strontium manganese antimonide (SrMn<sub>2</sub>Sb<sub>2</sub>) (space group P-3m1) / r2SCAN+rVV10 / Pugh's ductility index (B/G): 1.69 / longitudinal sound velocity: 3.97 km/s / transverse sound velocity: 2.28 km/s / average acoustic velocity: 2.53 km/s / Debye temperature: 249 K / lower limit of lattice thermal conductivity: 0.52 W/m-K; vs observed: Debye temperature 242 K (neglecting any spin-wave contribution, from the low-temperature heat capacity, on a single crystal)
Mn3Cr3V2O16 (space group P1) / r2SCAN+U / Pugh's ductility index (B/G): 1.73 / longitudinal sound velocity: 7.08 km/s / transverse sound velocity: 4.05 km/s / average acoustic velocity: 4.50 km/s / Debye temperature: 612 K / lower limit of lattice thermal conductivity: 1.8 W/m-K
HfVIr intermetallic (space group Imma) / DFT-r2SCAN (remark: metallic, and in good metals electrons carry most of the heat) / Pugh's ductility index (B/G): 2.43 / longitudinal sound velocity: 4.93 km/s / transverse sound velocity: 2.54 km/s / average acoustic velocity: 2.85 km/s / Debye temperature: 335 K / lower limit of lattice thermal conductivity: 0.87 W/m-K
Hf2ZrNiIr2Al3 (space group Amm2) / DFT-r2SCAN (remark: metallic, and in good metals electrons carry most of the heat) / Pugh's ductility index (B/G): 2.50 / longitudinal sound velocity: 4.95 km/s / transverse sound velocity: 2.53 km/s / average acoustic velocity: 2.83 km/s / Debye temperature: 331 K / lower limit of lattice thermal conductivity: 0.86 W/m-K
CrCo2 (space group Cmcm) / DFT-r2SCAN (remark: metallic, and in good metals electrons carry most of the heat) / Pugh's ductility index (B/G): 1.48 / longitudinal sound velocity: 5.65 km/s / transverse sound velocity: 3.37 km/s / average acoustic velocity: 3.73 km/s / Debye temperature: 498 K / lower limit of lattice thermal conductivity: 1.4 W/m-K
BaZn(BO3)F (space group P-6) / DFT-r2SCAN / Pugh's ductility index (B/G): 2.87 / longitudinal sound velocity: 5.25 km/s / transverse sound velocity: 2.56 km/s / average acoustic velocity: 2.88 km/s / Debye temperature: 359 K / lower limit of lattice thermal conductivity: 1.0 W/m-K
YNi<sub>2</sub>SbO<sub>6</sub> (space group R3) / r2SCAN+U / Pugh's ductility index (B/G): 2.21 / longitudinal sound velocity: 6.69 km/s / transverse sound velocity: 3.55 km/s / average acoustic velocity: 3.97 km/s / Debye temperature: 523 K / lower limit of lattice thermal conductivity: 1.5 W/m-K
Ba2YReO6 (space group Fm-3m) / DFT-r2SCAN / Pugh's ductility index (B/G): 2.26 / longitudinal sound velocity: 5.80 km/s / transverse sound velocity: 3.06 km/s / average acoustic velocity: 3.42 km/s / Debye temperature: 415 K / lower limit of lattice thermal conductivity: 1.1 W/m-K
ZnP (space group Pbca) / DFT-r2SCAN / Pugh's ductility index (B/G): 1.56 / longitudinal sound velocity: 5.84 km/s / transverse sound velocity: 3.44 km/s / average acoustic velocity: 3.81 km/s / Debye temperature: 440 K / lower limit of lattice thermal conductivity: 1.1 W/m-K
strontium phosphide (SrP<sub>4</sub>) (space group P2<sub>1</sub>/c) / r2SCAN+rVV10 / Pugh's ductility index (B/G): 2.46 / longitudinal sound velocity: 5.20 km/s / transverse sound velocity: 2.67 km/s / average acoustic velocity: 2.99 km/s / Debye temperature: 304 K / lower limit of lattice thermal conductivity: 0.68 W/m-K
ordered Ba<sub>0.5</sub>Sr<sub>2.5</sub>Ga<sub>2</sub> (space group C2/m) / DFT-r2SCAN (remark: metallic, and in good metals electrons carry most of the heat) / Pugh's ductility index (B/G): 1.97 / longitudinal sound velocity: 3.18 km/s / transverse sound velocity: 1.75 km/s / average acoustic velocity: 1.95 km/s / Debye temperature: 176 K / lower limit of lattice thermal conductivity: 0.34 W/m-K
Zr<sub>2</sub>Pd<sub>4</sub>Pt<sub>3</sub> intermetallic (space group C2/m) / DFT-r2SCAN (remark: metallic, and in good metals electrons carry most of the heat) / Pugh's ductility index (B/G): 2.77 / longitudinal sound velocity: 4.67 km/s / transverse sound velocity: 2.31 km/s / average acoustic velocity: 2.59 km/s / Debye temperature: 305 K / lower limit of lattice thermal conductivity: 0.81 W/m-K
RbLi(NH2)2 (space group Pnma) / r2SCAN+rVV10 / Pugh's ductility index (B/G): 1.78 / longitudinal sound velocity: 4.15 km/s / transverse sound velocity: 2.35 km/s / average acoustic velocity: 2.62 km/s / Debye temperature: 359 K / lower limit of lattice thermal conductivity: 1.0 W/m-K
IrPdPt intermetallic (space group P3m1) / DFT-r2SCAN (remark: metallic, and in good metals electrons carry most of the heat) / Pugh's ductility index (B/G): 2.68 / longitudinal sound velocity: 4.71 km/s / transverse sound velocity: 2.35 km/s / average acoustic velocity: 2.64 km/s / Debye temperature: 320 K / lower limit of lattice thermal conductivity: 0.87 W/m-K
platinum gallium oxide (PtGa<sub>8</sub>O<sub>8</sub>) (space group Fm-3m) / DFT-r2SCAN / Pugh's ductility index (B/G): 2.32 / longitudinal sound velocity: 6.19 km/s / transverse sound velocity: 3.24 km/s / average acoustic velocity: 3.62 km/s / Debye temperature: 468 K / lower limit of lattice thermal conductivity: 1.3 W/m-K
Ca<sub>2</sub>AgIn intermetallic (space group Pmma) / DFT-r2SCAN (remark: metallic, and in good metals electrons carry most of the heat) / Pugh's ductility index (B/G): 3.38 / longitudinal sound velocity: 3.40 km/s / transverse sound velocity: 1.57 km/s / average acoustic velocity: 1.76 km/s / Debye temperature: 176 K / lower limit of lattice thermal conductivity: 0.41 W/m-K
La<sub>2</sub>BiSbTe<sub>2</sub> (space group P-4m2) / r2SCAN+rVV10 (remark: metallic, and in good metals electrons carry most of the heat) / Pugh's ductility index (B/G): 1.80 / longitudinal sound velocity: 3.67 km/s / transverse sound velocity: 2.07 km/s / average acoustic velocity: 2.31 km/s / Debye temperature: 217 K / lower limit of lattice thermal conductivity: 0.43 W/m-K
ruthenium zinc antimonide (Ru<sub>2</sub>ZnSb) (space group Fm-3m) / DFT-r2SCAN (remark: metallic, and in good metals electrons carry most of the heat) / Pugh's ductility index (B/G): 2.10 / longitudinal sound velocity: 5.61 km/s / transverse sound velocity: 3.03 km/s / average acoustic velocity: 3.38 km/s / Debye temperature: 410 K / lower limit of lattice thermal conductivity: 1.1 W/m-K
TiNiIrPt intermetallic (space group Pmmm) / DFT-r2SCAN (remark: metallic, and in good metals electrons carry most of the heat) / Pugh's ductility index (B/G): 1.86 / longitudinal sound velocity: 5.43 km/s / transverse sound velocity: 3.04 km/s / average acoustic velocity: 3.38 km/s / Debye temperature: 421 K / lower limit of lattice thermal conductivity: 1.1 W/m-K
lanthanum manganese germanide (LaMnGe<sub>3</sub>) (space group I4mm) / DFT-r2SCAN (remark: metallic, and in good metals electrons carry most of the heat) / Pugh's ductility index (B/G): 1.96 / longitudinal sound velocity: 4.22 km/s / transverse sound velocity: 2.33 km/s / average acoustic velocity: 2.59 km/s / Debye temperature: 284 K / lower limit of lattice thermal conductivity: 0.67 W/m-K
Sc<sub>2</sub>NiCu<sub>3</sub> intermetallic (space group R-3m) / DFT-r2SCAN (remark: metallic, and in good metals electrons carry most of the heat) / Pugh's ductility index (B/G): 2.34 / longitudinal sound velocity: 5.52 km/s / transverse sound velocity: 2.88 km/s / average acoustic velocity: 3.23 km/s / Debye temperature: 395 K / lower limit of lattice thermal conductivity: 1.1 W/m-K
TiMo5 (space group Cmmm) / DFT-r2SCAN (remark: metallic, and in good metals electrons carry most of the heat) / Pugh's ductility index (B/G): 2.43 / longitudinal sound velocity: 6.34 km/s / transverse sound velocity: 3.27 km/s / average acoustic velocity: 3.66 km/s / Debye temperature: 436 K / lower limit of lattice thermal conductivity: 1.1 W/m-K
WTeCl<sub>9</sub> (space group P-1) / r2SCAN+U+rVV10 / Pugh's ductility index (B/G): 1.93 / longitudinal sound velocity: 2.54 km/s / transverse sound velocity: 1.41 km/s / average acoustic velocity: 1.57 km/s / Debye temperature: 156 K / lower limit of lattice thermal conductivity: 0.33 W/m-K
palladium platinum indium boride (Pd<sub>2</sub>Pt<sub>4</sub>In<sub>2</sub>B) (space group I4/mmm) / DFT-r2SCAN (remark: metallic, and in good metals electrons carry most of the heat) / Pugh's ductility index (B/G): 6.52 / longitudinal sound velocity: 3.99 km/s / transverse sound velocity: 1.42 km/s / average acoustic velocity: 1.62 km/s / Debye temperature: 194 K / lower limit of lattice thermal conductivity: 0.62 W/m-K
lithium magnesium osmium hydride (LiMg<sub>4</sub>Os<sub>2</sub>H<sub>13</sub>) (space group P6<sub>3</sub>/mmc) / DFT-r2SCAN / Pugh's ductility index (B/G): 1.44 / longitudinal sound velocity: 5.29 km/s / transverse sound velocity: 3.18 km/s / average acoustic velocity: 3.52 km/s / Debye temperature: 508 K / lower limit of lattice thermal conductivity: 1.5 W/m-K
Mn2ScZrS6 (space group R3) / DFT-r2SCAN (remark: metallic, and in good metals electrons carry most of the heat) / Pugh's ductility index (B/G): 2.90 / longitudinal sound velocity: 5.78 km/s / transverse sound velocity: 2.81 km/s / average acoustic velocity: 3.16 km/s / Debye temperature: 345 K / lower limit of lattice thermal conductivity: 0.86 W/m-K
Hf2Fe2Zn (space group Immm) / DFT-r2SCAN (remark: metallic, and in good metals electrons carry most of the heat) / Pugh's ductility index (B/G): 2.43 / longitudinal sound velocity: 4.27 km/s / transverse sound velocity: 2.20 km/s / average acoustic velocity: 2.46 km/s / Debye temperature: 291 K / lower limit of lattice thermal conductivity: 0.76 W/m-K
LiSc3I8 (space group R-3m) / r2SCAN+rVV10 (remark: metallic, and in good metals electrons carry most of the heat) / Pugh's ductility index (B/G): 1.73 / longitudinal sound velocity: 2.60 km/s / transverse sound velocity: 1.48 km/s / average acoustic velocity: 1.65 km/s / Debye temperature: 151 K / lower limit of lattice thermal conductivity: 0.29 W/m-K
strontium calcium iridium oxide (SrCa<sub>2</sub>IrO<sub>6</sub>) (space group P2<sub>1</sub>/c) / DFT-r2SCAN / Pugh's ductility index (B/G): 1.99 / longitudinal sound velocity: 5.71 km/s / transverse sound velocity: 3.13 km/s / average acoustic velocity: 3.49 km/s / Debye temperature: 435 K / lower limit of lattice thermal conductivity: 1.2 W/m-K
Ba<sub>2</sub>IrCuAl<sub>4</sub> intermetallic (space group Amm2) / DFT-r2SCAN (remark: metallic, and in good metals electrons carry most of the heat) / Pugh's ductility index (B/G): 1.74 / longitudinal sound velocity: 4.20 km/s / transverse sound velocity: 2.40 km/s / average acoustic velocity: 2.66 km/s / Debye temperature: 275 K / lower limit of lattice thermal conductivity: 0.60 W/m-K
Sc3Ru2Sn (space group P4/mmm) / DFT-r2SCAN (remark: metallic, and in good metals electrons carry most of the heat) / Pugh's ductility index (B/G): 2.15 / longitudinal sound velocity: 5.29 km/s / transverse sound velocity: 2.84 km/s / average acoustic velocity: 3.17 km/s / Debye temperature: 358 K / lower limit of lattice thermal conductivity: 0.88 W/m-K
barium strontium telluride (BaSr<sub>2</sub>Te<sub>3</sub>) (space group P-3m1) / r2SCAN+rVV10 / Pugh's ductility index (B/G): 1.64 / longitudinal sound velocity: 3.59 km/s / transverse sound velocity: 2.08 km/s / average acoustic velocity: 2.31 km/s / Debye temperature: 203 K / lower limit of lattice thermal conductivity: 0.38 W/m-K